Calculated properties

TaCuGeSi (P4/nmm) by LDA => heat of formation -0.31 eV/atom
LaYIn$_2$Sc$_4$Te$_4$ (I4mm) by PBEsol => theoretical VBM–CBM gap 0.00 eV
10H-silicon carbide (P3m1), [0001] axis strained uniaxially by -1% by r2SCAN => minimum optical phonon frequency ω$_{min}$ at the Γ point (imaginary modes negative) 94.54 cm⁻¹, direction-averaged optical dielectric constant 6.590, static refractive index n(0) averaged over directions 2.567, birefringence n$_∥$ − n$_⊥$ relative to the optic axis 0.029 [expt.: unstrained SiC (4H, P63mc): refractive index = 2.7 (298 K); unstrained SiC (phase not stated): electronic permittivity = 6.7 (approximate); unstrained SiC (α (4H or 6H)): size of the birefringence = 0.043 (single crystal, at 589 nm)]
Sn$_6$STe$_5$ (P$\bar{3}$m1), (10$\bar{1}$0) in-plane biaxial strain of -1.5% by r2SCAN+SOC => E$_{strain}$ 3.327 meV atom⁻¹, mean in-plane normal stress in the tension-positive convention -1.167 GPa
Ga$_4$BAs$_5$ (R3m), [11$\bar{2}$0] axis strained uniaxially by +0.5% by r2SCAN => mean atomic volume 21.0 Å3/atom
MnFe$_2$Ni$_3$ (P4/mmm) by vdW-DF-C09 (remark: doubtful: it includes the strain energy of another functional's geometry) => heat of formation 0.08 eV/atom
1T-TiS2 (P-3m1) by r2SCAN+D3(BJ) => mean atomic volume 19.0 Å3/atom [expt.: volume = 19.14 Å³/atom (diffraction)]
Sn$_5$Si$_2$C (P3m1) by optB86b-vdW => mean atomic volume 26.5 Å3/atom
V2Sn (I4/mmm), -1% biaxial strain in the (100) plane by PBEsol => mean atomic volume 15.2 Å3/atom
BaPt$_2$Zn$_2$ (I4/mmm) by vdW-DF3-opt2 => mean atomic volume 20.8 Å3/atom
AuGaS2 (I-42m) by rVV10 => mean atomic volume 24.5 Å3/atom
CaCo$_2$Ge$_2$ (I4/mmm), in the BaCo$_2$Ge$_2$ lattice by MACE-MPA-0 (machine-learned potential) (remark: without LO-TO splitting) => highest-frequency Γ mode without LO–TO splitting 239 cm⁻¹
EuPtAgGe$_2$ (I$\bar{4}$m2) by HSE06 (remark: not the ground state) => isotropic aggregate V$_S$ 1.953 km s⁻¹, Debye temperature (elastic) 238.7 K
GdSnN (P4/nmm) by r2SCAN (remark: without LO-TO splitting) => highest-frequency Γ mode without LO–TO splitting 525 cm⁻¹
BaCO3 (R3m), +0.5% biaxial strain in the (0001) plane by PBEsol => mean atomic volume 14.8 Å3/atom [expt.: unstrained BaCO3 (Pnma): volume = 15.19 Å³/atom (diffraction)]
NbWSSe$_3$ (P3m1), under 8 GPa by r2SCAN+D3(BJ) => volumetric strain -10.66 %
Lu$_2$Tl$_2$SSe$_3$ (P3m1) by PET-OMAD-S (machine-learned potential) => heat of formation -1.23 eV/atom
emplectite CuBiS$_2$, [001] axis strained uniaxially by -0.8% by r2SCAN+D3(BJ)-ATM => theoretical VBM–CBM gap 0.70 eV [expt.: unstrained CuBiS2 (Pnma): band gap = 1.65 eV (approximate value)]
KLaTi$_2$O$_6$ (C2/m), [010] axis strained uniaxially by -1% by r2SCAN (remark: without LO-TO splitting) => highest-frequency Γ mode without LO–TO splitting 832 cm⁻¹
Zr$_2$Pt$_2$GaSb (I$\bar{4}$2d), [110] axis strained uniaxially by +2.4% by r2SCAN => E$_{strain}$ 6.483 meV atom⁻¹, uniaxial stress σ (positive in tension) 4.194 GPa
ordered Sc$_{0.75}$Al$_{0.25}$N (C2/m), +1.5% biaxial strain in (001), no Poisson relaxation by HSE06 => theoretical minimum direct energy gap 2.331 eV
MgCd$_3$S$_3$Se (P3m1), under 3 GPa by HSE03 => mean atomic volume 24.5 Å3/atom
ordered Mg$_{0.5}$Zn$_{0.5}$O (R3m), under 5 GPa by WC => mean atomic volume 11.6 Å3/atom
Mg$_2$NF (I4$_1$/amd) by PET-MAD-S 1.6 (machine-learned potential) => mean atomic volume 10.9 Å3/atom [expt.: volume = 11.00 Å³/atom (diffraction)]